Within HSE06 hybrid DFT, half-Heusler LiMgSb in F-43m is found to have a calculated direct band gap of 2.47 eV.

Ga2GeS in I-42d was studied in AFQMC on cohesion (against r2SCAN), where its AFQMC correction to E_coh equals 0.10 eV per atom.

the barium arsenide Ba3As14 in P2_1/c was studied in SCAN, where its magnetic moment per atom equals 0.00 μ_B/atom.

weberite calcium pyroantimonate was studied in diffusion Monte Carlo on cohesion (with LDA's fixed nodes), where its atomisation energy per atom calculated with diffusion QMC equals 5.06 eV per atom.

The (0001) surface of Ir-Cu compound IrCu3 in R-3m was studied in r2SCAN meta-GGA, where its WF equals 4.60 eV.

The (001) surface of barium manganese carbide BaMnC in P4/nmm was studied in r2SCAN+rVV10, where its WF equals 3.15 eV.

Within r2SCAN meta-GGA, the magnesium ruthenium oxide Mg2RuO4 in P4_122 is found to have a crystallographic density D_x of 4.70 g cm⁻³, a decomposition energy (negative if stable) of 36 meV per atom and a cohesive energy of 5.19 eV per atom.

the beryllium aluminum hydride BeAlH5 in P2_1 was studied in r2SCAN meta-GGA, where its volume per atom equals 8.8 Å3/atom.

Within r2SCAN meta-GGA, perovskite calcium iridate is found to have a formation energy per atom of -1.86 eV per atom.

Within r2SCAN meta-GGA, the W-Ir compound WIr2 in Pnma is found to have a magnetic moment per atom of 0.00 μ_B/atom.

Within r2SCAN meta-GGA, Ca2Mg(CO3)3 in P31c is found to have a volume per atom of 11.2 Å3/atom.

the terbium aluminum germanide Tb2Al3Ge4 in Cmce was studied in r2SCAN meta-GGA (remark: 4f levels left out), where its calculated bandgap energy equals 0.00 eV.

Within r2SCAN meta-GGA, the barium iron oxide BaFeO3 in P4/mbm is found to have a crystallographic density D_x of 6.49 g cm⁻³, a decomposition energy (negative if stable) of 65 meV per atom, a cohesive energy of 5.24 eV per atom and an electronic density of states at the Fermi level N(E_F) of 0.13 per eV per atom. When BaFeO3 (perovskite type) is measured, the density is 6.303 g/cm³ (X-ray cell volume).

Within r2SCAN meta-GGA, the zirconium nickel antimonide ZrNiSb in Pnma is found to have a volume per atom of 17.8 Å3/atom.

Within r2SCAN meta-GGA, Cu2V2O7 in Fdd2 is found to have a magnetic moment per atom of 0.00 μ_B/atom.

Within r2SCAN meta-GGA, the Mn-Co compound MnCo in Pm-3m is found to have a crystallographic density D_x of 8.25 g cm⁻³, a decomposition energy (negative if stable) of 71 meV per atom, a cohesive energy of 4.10 eV per atom and an electronic density of states at the Fermi level N(E_F) of 0.74 per eV per atom.

Within HSE06 hybrid DFT, BaGa4Se7 (BGSe) in Pc is found to have a magnetic moment per atom of 0.00 μ_B/atom.

Within r2SCAN meta-GGA, the Nb-Au-Al compound NbAuAl2 in P4/mmm is found to have a bulk modulus B of 155 GPa.

Within HSE06 hybrid DFT, the silver magnesium aluminum selenide AgMg2AlSe4 in Pmn2_1 is found to have a calculated direct band gap of 3.01 eV and a calculated energy gap including spin-orbit interaction of 2.93 eV.

The (120) surface of nickel palladium silicide NiPdSi2 in Pmc2_1 (non-spin-polarized) was studied in r2SCAN meta-GGA, where its surface energy σ equals 1.53 J/m².

the lutetium nickel silicide Lu3Ni6Si2 in Im-3m was studied in r2SCAN meta-GGA, where its magnetic moment per atom equals 0.00 μ_B/atom.

Within r2SCAN meta-GGA, Ba3SrMg2Si4O14 in Cm is found to have a magnetic moment per atom of 0.00 μ_B/atom.

Within r2SCAN meta-GGA, the (151) surface of Mn-Ga-Al compound Mn3Ga2Al in Cmmm is found to have a surface energy σ of 1.45 J/m².

the strontium palladium arsenide Sr3Pd4As4 in Immm was studied in r2SCAN+rVV10, where its volume per atom equals 21.4 Å3/atom.

Sr6ScAl(BO3)6 in R-3 was studied in r2SCAN meta-GGA, where its formation energy per atom equals -3.14 eV per atom.

The (0001) surface of Sc-Os-Cu compound Sc3OsCu2 in P-3m1 was studied in r2SCAN meta-GGA, where its surface energy σ equals 1.44 J/m².

TaVSi in Fmmm (no spin) was studied in r2SCAN meta-GGA, where its crystallographic density D_x equals 9.77 g cm⁻³, its cohesive energy equals 6.24 eV per atom and its electronic density of states at the Fermi level N(E_F) equals 0.626 per eV per atom.

Within r2SCAN meta-GGA, the (111) surface of magnesium indium tin nitride MgIn2SnN4 in I-42m (remark: may be polar) is found to have a surface energy σ of 1.96 J/m².

the yttrium carbide Y15C19 in P4/mnc was studied in r2SCAN meta-GGA, where its formation energy per atom equals -0.47 eV per atom.

perovskite TlCrO3 was studied in HSE06 hybrid DFT, where its maximum local magnetic moment equals 2.44 μ_B, its J_s equals 0.00 T and its energetic preference for ferromagnetism over the lowest-lying alternative ordering equals -20 meV per magnetic atom. As measured, it has an ordered moment of 2.46 μB (for Cr, 1.5 K, neutron powder diffraction).

Within r2SCAN meta-GGA, La5Sb4S in R-3m is found to have a magnetic moment per atom of 0.00 μ_B/atom.

TbAuGe in P63mc was studied in r2SCAN meta-GGA, where its formation energy per atom equals -0.94 eV per atom.